Calculated properties

## Al7 As5 P2 in I-4m2, neutral P(i), 70-atom cell, from the pure elements
r2SCAN results
E_f: 3.06 eV

## Co1 Cs1 Cu1 S2 (100) in I-4m2, 3.8 Å film
MACE-MPA-0 (machine-learned potential) results
γ_surf: 0.32 J/m^2

## LiYbO2, (001) film, about 7 Å thick, with Fe for the outermost Yb
HSE06+SOC results
remark: 4f moments left out
largest local magnetic moment (spin contribution): 4.164 μB
largest magnitude of the atomic orbital moment μ_L: 0.019 μB

## Cd1 Hg2 Mg1 S3 Se1 in Pm
r2SCAN results
mean nearest-neighbour (NN) distance of mercury for a coordination number of 4: 2.586 Å
mean nearest-neighbour (NN) distance of magnesium for a coordination number of 4: 2.498 Å

## Ca2 Pt4 Si3 Sn1 in P-4m2, neutral Va(Ca), 30-atom cell, from the pure elements
BLYP results
remark: doubtful: it includes the strain energy of another functional's geometry
E_f: 2.84 eV

## MgCd2Zn3Se6 in P3m1, neutral Cd vacancy (site 2 of 2), 36-atom cell
PBEsol0 results
remark: doubtful
total magnetic moment per cell: 0.500 μB
largest local magnetic moment (spin contribution): 0.087 μB

## Pt4 Sr3 Zn4 in I-42m, neutral Va(Sr), 33-atom cell
HSEsol results
density of states within about 0.4 eV of the Fermi energy: 0.301 states/eV per atom

## Pt2NiIn4 in R-3m, (10-11) surface, 7.2 Å film
LDA results
density of states within about 0.2 eV of the Fermi energy: 0.537 states/eV per atom

## tetragonal zircon BiVO4, Si(Bi), 1 in 6
PBEsol results
calculated maximum gap around the Fermi energy: 2.071 eV
calculated HOMO-LUMO energy gap ΔE_HL: 0.252 eV

## Sc4Si3GeO14 in R-3m
r²SCAN0 results
median of the energy distribution of optical transitions: 12.73 eV

## Zr3SSe3Te2 in P3m1, Sc substituting for Zr (site 3 of 3), 1 in 12
rMS-RPBEl results
density of states within about 0.4 eV of the Fermi energy: 0.193 states/eV per atom

## Ta3FeS6 in P6322, Co substituting for Fe, 1 in 4
r2SCAN results
remark: doubtful: the cell isn't fully relaxed
substitutional energy: -0.30 eV

## CaIrSn in P-62m, (10-10) surface, 12.4 Å film
PBEsol results
workfunction: 3.04 eV

## thortveitite-type Y2Si2O7, Sr(Y), 1 in 6
BEEF-vdW results
substitutional energy: 3.88 eV

## Nb1 S7 Se1 W3 in Cm, Cl(S) (site 4 of 7), 1 in 14
r²SCAN+D3(BJ) results
substitutional energy: -0.33 eV

## Au3In5Sb in Imm2, (010) surface, 13.9 Å film
r2SCAN results
γ_surf: 0.63 J/m^2

## LuScS2Br2, sheet
HSE06 results
unit-cell parameter a: 3.862 Å
b: 5.184 Å
thickness excluding van der Waals radii: 5.988 Å

## Mg1 Rh3 Ti2 in P4/mmm, Ni(Rh) (next to 4 Mg, 6 Rh and 4 Ti), 1 in 12
HSE06 results
density of states within about 0.4 eV of the Fermi energy: 0.473 states/eV per atom

## Ga1 Sr1 Zn3 in I4mm
r2SCAN results
unit-cell parameter a: 4.351 Å
cell length c: 10.60 Å

## hexagonal ZnIn2S4 in P6_3mc
rev-vdW-DF2 results
cell volume per atom: 23.1 A^3/atom
experiment: volume = 22.63 Å³/atom (diffraction)

## Cl4 Cr1 Rb2 (100) in I4/mmm, 12.4 Å film
TM results
remark: doubtful: it includes the strain energy of another functional's geometry
γ_surf: 0.25 J/m^2

## As1 La1 O4 in I4_1/a, Sb(As), 1 in 10
PBEsol+D3(BJ) results
remark: doubtful: it includes the strain energy of another functional's geometry
substitutional energy: 0.37 eV

## TaSn3S6Se2, neutral Sn vacancy (next to 6 S) in a sheet, 36-atom cell
PBEsol results
remark: doubtful
workfunction: 6.05 eV

## Ag2 V3 (110) in I4/mmm, 8.5 Å film
r2SCAN results
average nearest-neighbor distance: 2.522 Å
distance between the top and bottom atomic planes of the slab: 6.438 Å
shortest nearest-neighbor distance: 2.346 Å

## CdHg2SSeTe in Imm2
PBE0 results
calculated energy band gap: 0.38 eV

## Ba2In3Bi2 in C2/m, (100) surface, 17.3 Å film
HSE06 results
calculated energy band gap: 0.00 eV

## Ta2 Ti1 W4 (001) in C2/m, 21.3 Å film
EAM (force field) results
γ_surf: 3.07 J/m^2

## Mo2 Ni1 W3 (010) in Amm2, 9.7 Å film
HSE06 results
density of states within about 0.2 eV of the Fermi energy: 0.584 states/eV per atom

## Co1 Ge1 Y1 in P4/nmm
r2SCAN results
unit-cell parameter a: 4.008 Å
cell length c: 6.718 Å

## Cl1 Cr2 I1 Se2 in Pmm2, S(I), 1 in 4
LDA results
total magnetic moment per cell: 23 μB
largest local magnetic moment (spin contribution): 2.964 μB

## Mo5 Ta1 Ti1 W1 in P4_2/mmc
EAM (force field) results
K_0: 245 GPa

## BeZn2Se2Te in P3m1, (11-20) surface, 4.0 Å film
HSE12s results
CBM depth below vacuum: 2.78 eV